CdNa4P2 (space group C2) | HSE06 | calculated electronic band gap 1.21 eV
SnMg2GeSb4 (space group I-4) | r2SCAN | atomic volume 33.1 Å³ per atom
BeBaGe (space group P6_3/mmc) | PBEsol | bulk elastic modulus 49 GPa
SmTaO4 (space group Cmc21) | HSE06 (remark: 4f levels left out) | calculated min. direct gap 5.29 eV [expt.: SmTaO4 (C2/c): optical gap = 3.68 eV (diffuse reflectance)]
MnMgO3 (space group Cmcm) | r2SCAN+U | ΔEf -2.29 eV/atom
KLiC2 (space group Pnma), (011) surface | r2SCAN+rVV10 | surface formation energy 0.46 J m⁻²
In2S3 (space group P6_3mc) | r2SCAN+rVV10 | atomic volume 22.5 Å³ per atom [expt.: In2S3 (R-3c): volume = 21.83 Å³/atom (diffraction)]
Sn4InSb7 (space group P3m1) | r2SCAN+rVV10 | middle principal plasma frequency normalised by the highest 0.98 | solar absorptance αs (flat surface) 16 % | daylight transmittance at a film thickness of 10 nm 14 % | plasmonic figure of merit −ε′/ε″ at 633 nm 1.40 | reflectivity R(λ = 633 nm) 83 % | reflectance difference between polarizations at 633 nm 2 points